r²SCAN predicts that Bi₁₄O₂₀(SO₄) (Cm) has a heat of formation of -1.34 eV per atom. HSE gives RbTlSiS₃ (C2/m) a heat of formation of -0.96 eV per atom. r²SCAN gives Ba₃ZnRu₂O₉ (P6₃/mmc) a heat of formation of -2.13 eV per atom. r²SCAN+rVV10 predicts that ordered HgTe₀.₂S₀.₈ (P3m1) has a heat of formation of -0.16 eV per atom. r²SCAN+rVV10 predicts that BaInAlTe₄ (P4/nbm) has a heat of formation of -1.01 eV per atom. r²SCAN predicts that CoAl₂Si₂ (C2/m) has a heat of formation of -0.21 eV per atom. In experiments on ScB2 (AlB2 type, P6/mmm), the formation enthalpy is -307 kJ/mol, or -1.061 eV/atom (solution calorimetry). r²SCAN predicts that AlB2-type scandium diboride (no spin) has a heat of formation of -0.91 eV per atom. In the lab, La2Sn2O7 (Fd-3m) shows a formation enthalpy of -3091 kJ/mol (drop solution calorimetry with the oxides' enthalpies). r²SCAN gives lanthanum stannate (P2₁/c) a heat of formation of -2.62 eV per atom. r²SCAN+U gives BaGd₂NiO₅ (Immm) a heat of formation of -3.06 eV per atom. HSE predicts that ScAlN2 (Pmc21) has a heat of formation of -1.59 eV per atom. r²SCAN+rVV10 predicts that Tb₁₀Si₃Sb₃ (P-62m) has a heat of formation of -0.95 eV per atom. r²SCAN+rVV10 predicts that LiSbBr₄ (P2/m) has a heat of formation of -0.99 eV per atom. r²SCANh gives MnGa7Al24N32 (Cm) a heat of formation of -1.38 eV per atom. r²SCAN+rVV10 predicts that YCuTe₂ (P3m1) has a heat of formation of -1.05 eV per atom. r²SCAN predicts that ordered Mg₀.₄Cd₀.₂Zn₀.₄S (P1) has a heat of formation of -1.21 eV per atom. optB86b-vdW predicts that ordered Hf₀.₅Ti₀.₅Se₂ (P2/m) has a heat of formation of -1.23 eV per atom. r²SCAN predicts that AuThN (P4/nmm) has a heat of formation of -1.43 eV per atom. HSE predicts that Pb8Ti7WO24 (Pm-3m) has a heat of formation of -2.22 eV per atom. r²SCAN+rVV10 predicts that Ga₂BiP (I-42d) has a heat of formation of -0.20 eV per atom. r²SCAN+rVV10 gives CsHgSbSe3 (Cmc21) a heat of formation of -0.63 eV per atom. r²SCAN+rVV10 gives Rb₂HgSnSe₄ (I-42m) a heat of formation of -0.89 eV per atom. r²SCAN predicts that LiAgMgI4 (I-4) has a heat of formation of -0.99 eV per atom. r²SCAN predicts that SrBiO₂Cl (Cmcm) has a heat of formation of -2.23 eV per atom. r²SCAN gives Sc₈Se₃S₄ (C2/m) a heat of formation of -1.83 eV per atom. r²SCAN predicts that Li₂CuPS₄ (I-4) has a heat of formation of -0.84 eV per atom. BEEF-vdW gives EuNiIn₅ (P4/mmm) a heat of formation of -0.27 eV per atom. r²SCAN+rVV10 predicts that Ta₆W₅Ir (Immm) has a heat of formation of -0.24 eV per atom. r²SCAN predicts that ReFe15Pt40 (P1) has a heat of formation of -0.22 eV per atom. r²SCAN+rVV10 gives Ag₃InI₆ (C2) a heat of formation of -0.39 eV per atom. When NiSi2 (Fm-3m) is measured, the formation enthalpy is -86.5 kJ/mol, or -0.299 eV/atom (298 K). r²SCAN predicts that fluorite-type nickel disilicide has a heat of formation of -0.35 eV per atom. r²SCAN gives ScInTe₃ (Cmc2₁) a heat of formation of -0.93 eV per atom. r²SCAN gives Sc₂Pt₃Si₅ (Cmc2₁) a heat of formation of -0.86 eV per atom.